First-principles data

Calculations on CaHf3O8Sr (space group Cm) with SevenNet-l3i5 (machine-learned potential) yield a transverse speed of sound in a polycrystal of 2.681 km/s and an elastic Debye temperature of 363.1 K.
With HSE06, we obtain for L12-ordered Fe3Pt (+2.4% isotropic strain within the (110) plane) a computed band gap of 0.00 eV.
With r2SCAN, we obtain for Na2InAlSeS3 (space group P1) a highest zone-centre vibration of the computed cell of 444.3 cm⁻¹ and an energy of mixing from Na2InAlSe4 and Na2InAlS4 in the I-4 structure of 1.120 meV/atom.
Calculations on CoNiTa4 (space group I422) with PBEsol yield a volume of 15.1 Å³/atom.
With WC, we obtain for ordered MoSi0.5Ge1.5 (space group C2) a density of states within about 0.2 eV of the Fermi level of 0.228 states/eV per atom.
Calculations on Cu2V (space group Immm) with r2SCAN yield a lowest optical phonon at the zone centre (negative if imaginary) of 130.4 cm⁻¹.
With WC, we obtain for InAl4As3P2 (space group Imm2) a mean electron effective mass of 0.38 m_e.
Calculations on Ti4ZnInO2 (space group P-6m2) (-1.2% biaxial strain in the (10-10) plane) with r2SCAN yield a lowest optical phonon at the zone centre (negative if imaginary) of 75.77 cm⁻¹.
With HSE06, we obtain for AgAuMgPd (space group Pmmm) a density of states within about 0.2 eV of the Fermi level of 0.202 states/eV per atom, a mean Fermi velocity of 9.605 10⁵ m/s, a shear modulus (Hill average) of 47.00 GPa, a Young's modulus (Hill average) of 123.8 GPa, a Poisson's ratio (Hill average) of 0.317 and a longitudinal speed of sound in a polycrystal of 4.004 km/s.
With WC, we obtain for AlAs3Ga2 (space group P3m1) (+1.2% isotropic strain within the (0001) plane) a computed band gap of 0.49 eV.
Calculations on Heusler Fe2SnTi with r2SCAN (remark: doubtful: the run may have ended in a false, metastable or unconverged electronic or spin state) yield a lowest optical phonon at the zone centre (negative if imaginary) of 239.2 cm⁻¹.
Calculations on tetragonal LiO2Y with MACE-MPA-0+D3(BJ) (machine-learned potential) (remark: doubtful: it relaxed to a cell whose proportions differ from the given one's by over 8%) yield a volume of 12.4 Å³/atom. In the lab, LiO2Y (P21/c) shows a volume of 12.87 Å³/atom (diffraction).